| crystal | space group | case | theory | remark | result | measured |
|---|---|---|---|---|---|---|
| B3N2P | Imm2 | +0.8% uniaxial strain along [100] | LDA | - | energy relative to the unstrained cell 0.824 meV/atom; uniaxial stress, positive in tension 4.550 GPa | - |
| As2 In6 N1 P1 Sb2 | Cm, monoclinic | [100]–[010] shear strain: +1.2% | PBEsol | - | energy relative to the unstrained cell 0.388 meV/atom; shear stress 0.384 GPa | - |
| Al3 Ga1 In2 P6 | P3m1, trigonal | - | PBEsol0 | - | calculated smallest direct gap 2.578 eV | - |
| MoWO5 | I4mm | at 20 GPa | r2SCAN | - | density of states within about 0.2 eV of the Fermi level 0.450 states/eV per atom | - |
| Li2 Mn1 Nb1 O4 | Imma, orthorhombic | under biaxial strain of -0.75% in the (010) plane | PBE | - | density of states within about 0.4 eV of the Fermi level 0.202 states/eV per atom; spin polarisation near the Fermi level -25.74 %; largest spin moment on one atom 3.961 μB; energy relative to the unstrained cell 0.741 meV/atom; mean in-plane stress, positive in tension -1.483 GPa | - |
| Ag1 La3 S7 Sn1 | P63, hexagonal | - | SCAN | - | calculated band gap 2.4 eV | - |
| C1 N3 V4 | P3m1, trigonal | - | PBE | - | volume 11 Å³/atom | - |
| gamma-P3N5 | Imm2 | at 4 GPa | rev-vdW-DF2 | - | volume 9 Å³/atom | P3N5 (Imm2) at ambient pressure: volume = 9.25 Å³/atom (diffraction) |
| ordered Sc0.5Ga0.5N | R-3m, rhombohedral | +1.5% uniaxial deformation along [11-20] | LDA | - | hole mass (harmonic mean over directions) 0.632 m_e | - |
| Na2V3S6Te | P-62m | - | LAK | - | density of states within about 0.4 eV of the Fermi level 0.418 states/eV per atom | - |
| Ga1 Lu1 O3 | P63/mmc, hexagonal | under biaxial strain of +0.5% in the (0001) plane | HSE06@PBE | - | calculated smallest direct gap 4.730 eV | - |
| Lu2 O8 P1 Ta1 | Cm, monoclinic | - | PBE | - | mean electron mass 1.31 m_e | - |
| Al1 Ga4 In1 P6 | Cm, monoclinic | under biaxial strain of +1% in the (100) plane | PET-OMAD-S (machine-learned potential) | - | energy relative to the unstrained cell 1.968 meV/atom; mean in-plane stress, positive in tension 1.488 GPa | - |
| Al1 Ga1 In1 O6 Sc1 | R3, rhombohedral | +0.75% uniaxial deformation along [0001] | LDA | - | mean transverse strain -0.178 % | - |
| Ge1 Pb1 Si14 | P-42m, tetragonal | - | MACE-MPA-0 (machine-learned potential) | - | volume 22 Å³/atom | - |
| MgYAuPb | F-43m | +2% biaxial strain in the (001) plane | SevenNet-0 (machine-learned potential) | - | volume 24 Å³/atom | - |
| Pb2CGe | R3m | - | PBE | - | energy of formation 0.4 eV/atom | - |
| MgGeO3 | C2/m | -1.5% biaxial strain in the (001) plane | HSE06@PBE | - | calculated band gap 4.6 eV | unstrained MgGeO3 (Pbca): optical gap = 5.68 eV (polycrystal, 295 K, diffuse reflectance) |
| Co1 In1 Ni1 | P3m1, trigonal | +3% equibiaxial strain in (0001), other strain components zero | LAK | - | calculated band gap 0.0 eV | - |
| Sr2NCl | R-3m | -1.5% biaxial strain in the (0001) plane | PBE | - | energy relative to the unstrained cell 3.950 meV/atom; mean in-plane stress, positive in tension -1.705 GPa | - |
| N2 Pd1 Ti1 | P63/mmc, hexagonal | - | PBEsol | - | volume 10 Å³/atom | - |
| Ag1 Al2 Ni1 | R-3m, rhombohedral | - | MACE-MPA-0 (machine-learned potential) | without LO-TO splitting | top optical phonon 269 cm-1 | - |
| tungstia (WO3) | Cmcm, orthorhombic | -2% uniaxial deformation along [100] | PBE | - | lattice constant a 5.408 Å; lattice constant b 5.604 Å; lattice constant c 7.515 Å; density 6.761 g/cm³; longest distance from O to its first shell of neighbours 1.907 Å; mean transverse strain 0.601 % | unstrained WO3 (monoclinic, P21/c): density = 7.2 g/cm³ |
| M'-yttrium orthotantalate | P2/c, monoclinic | under biaxial strain of -1% in the (010) plane | LDA | - | calculated band gap 3.9 eV | YTaO4 (P2/c): optical gap = 5.1 eV (at an unstated temperature, from absorption and luminescence, on a powder) |